Compound & Space group & Theory & Cell volume per atom [Å3/atom] & measured \\
\hline
U2N3 & P-3m1 & GGA-PBEsol & 13 & volume = 13.82 Å³/atom (diffraction) \\
Au5Pt & Cmmm & r²SCAN & 17 & - \\
Cu5Co2 & Immm & EAM (force field) & 12 & - \\
TiZrHf2Ba4S12 & I4mm & GGA-PBEsol & 24 & - \\
SrBaO2 & P4/mmm & HSE06 & 19 & - \\
TiZr5HfSc & Amm2 & MACE-MPA-0 (machine-learned potential) & 22 & - \\
Ag2CuNi4 & Cmcm & MACE-MPA-0 (machine-learned potential) & 13 & - \\
PbSe & P63/mmc & HSE06 & 29 & PbSe (Fm-3m): volume = 28.45 Å³/atom (120 K, diffraction) \\
RbScS2 & R-3m & LDA & 23 & volume = 23.98 Å³/atom (293 K, diffraction) \\
Ti2AgAuZn4 & P4/mmm & MACE-MPA-0 (machine-learned potential) & 16 & - \\
Mo13Ta3 & Pm-3m & GGA-PBEsol & 16 & - \\
layered perovskite Sr2RuO4 & I4/mmm & SevenNet-l3i5 (machine-learned potential) & 14 & volume = 13.63 Å³/atom (295 K, diffraction) \\
Mg3CdSc6Ag2 & I4mm & GGA-PBEsol & 21 & - \\
Zn5Au2Rh & Fmmm & PET-OMAD-S (machine-learned potential) & 14 & - \\
Zr3SeS & Cmcm & GGA-PBEsol & 20 & - \\
Ge3AsO4F3 & R3 & r2SCAN+rVV10 & 16 & - \\